Simulation summary

r²SCAN gives CuS [F4̄3m, no. 216] an elastic stiffness c44 of 27.44 GPa, a VRH Poisson's ratio of 0.410, a polycrystalline longitudinal sound velocity of 5.040 km/s, an aggregate shear-wave velocity V_S of 1.968 km/s and a Debye temperature from elastic constants of 257.2 K. MACE-MPA-0 (machine-learned potential) predicts that OSe₄Sr₅ [I4/mmm, no. 139] has an elastic stiffness c44 of 24.12 GPa. SevenNet-l3i5 (machine-learned potential) predicts that C₂CrTi [R3̄m, no. 166] has an elastic stiffness c44 of 147.2 GPa, a VRH Poisson's ratio of 0.287, a polycrystalline longitudinal sound velocity of 8.657 km/s, an aggregate shear-wave velocity V_S of 4.729 km/s and a Debye temperature from elastic constants of 748.2 K. PET-OMAD-S+D3(BJ) (machine-learned potential) gives GeHf₃O₈ [R3̄, no. 148] (remark: doubtful) an elastic stiffness c44 of 122.4 GPa, a VRH Poisson's ratio of 0.303, a polycrystalline longitudinal sound velocity of 6.412 km/s, an aggregate shear-wave velocity V_S of 3.407 km/s and a Debye temperature from elastic constants of 519.9 K. PBE predicts that Pt₃Zn [Pm3̄m, no. 221] (on the lattice of Pt3Sn) has an elastic stiffness c44 of 49.81 GPa, a VRH Poisson's ratio of 0.341, a polycrystalline longitudinal sound velocity of 3.217 km/s, an aggregate shear-wave velocity V_S of 1.580 km/s and a Debye temperature from elastic constants of 205.5 K. MACE-MPA-0 (machine-learned potential) gives HgS₂Se₂Zn₃ [P3m1, no. 156] an elastic stiffness c44 of 21.07 GPa, a VRH Poisson's ratio of 0.316, a polycrystalline longitudinal sound velocity of 4.059 km/s, an aggregate shear-wave velocity V_S of 2.105 km/s and a Debye temperature from elastic constants of 244.5 K. LDA predicts that rock-salt CNb [Fm3̄m, no. 225] has an elastic stiffness c44 of 175.0 GPa, a VRH Poisson's ratio of 0.230, a polycrystalline longitudinal sound velocity of 8.843 km/s, an aggregate shear-wave velocity V_S of 5.237 km/s and a Debye temperature from elastic constants of 780.5 K. Experimentally, it has a C44 of 150 GPa (rock salt, single crystal), a Poisson's ratio of 0.22 (298 K) and a Debye temperature of 790 K (calorimetric, T³ term of the low-temperature heat capacity). PBE predicts that face-centered cubic Rh has an elastic stiffness c44 of 186.2 GPa. Measurements on it find a C44 of 184 GPa (fcc, 300 K). PBE+D3(BJ) predicts that SSe₃Ti₂ [P3m1, no. 156] has an elastic stiffness c44 of 5.26 GPa and a VRH Poisson's ratio of 0.325. PET-OMAD-S (machine-learned potential) gives Ga₂In₃PSb₄ [R3m, no. 160] an elastic stiffness c44 of 19.80 GPa. PET-MAD-S 1.6 (machine-learned potential) gives AlAs₂Ga [P3m1, no. 156] an elastic stiffness c44 of 32.46 GPa, a VRH Poisson's ratio of 0.252, an empirically predicted hardness H_V of 6.051 GPa, a polycrystalline longitudinal sound velocity of 5.197 km/s, an aggregate shear-wave velocity V_S of 2.994 km/s and a Debye temperature from elastic constants of 348.6 K. PET-OMat-S+D3(BJ) (machine-learned potential) predicts that Al₂AsSb [R3m, no. 160] has an elastic stiffness c44 of 28.26 GPa. PET-OMat-S (machine-learned potential) predicts that BiCuCoSn [P3m1] has an elastic stiffness c44 of 45.43 GPa, a VRH Poisson's ratio of 0.312, a polycrystalline longitudinal sound velocity of 3.623 km/s, an aggregate shear-wave velocity V_S of 1.894 km/s and a Debye temperature from elastic constants of 235.6 K. PBE gives diamond-structure Pb an elastic stiffness c44 of 12.86 GPa, a VRH Poisson's ratio of 0.345, a polycrystalline longitudinal sound velocity of 2.184 km/s, an aggregate shear-wave velocity V_S of 1.061 km/s and a Debye temperature from elastic constants of 100.9 K. Experimentally, Pb (Fm-3m) has a Poisson's ratio of 0.43 (298 K), a longitudinal speed of sound of 2160 m/s (rolled) and a transverse speed of sound of 700 m/s (rolled). Experimentally, Pb (fcc, Fm-3m) has a Debye temperature of 88 K (298 K). PET-OMAD-S (machine-learned potential) predicts that AlIn₂PSb₂ [I4̄m2, no. 119] has an elastic stiffness c44 of 32.34 GPa, a VRH Poisson's ratio of 0.290, an empirically predicted hardness H_V of 3.723 GPa, a polycrystalline longitudinal sound velocity of 4.090 km/s, an aggregate shear-wave velocity V_S of 2.223 km/s and a Debye temperature from elastic constants of 239.1 K. MACE-MPA-0 (machine-learned potential) gives Au₂Mg [I4/mmm, no. 139] an elastic stiffness c44 of 42.08 GPa and a VRH Poisson's ratio of 0.376.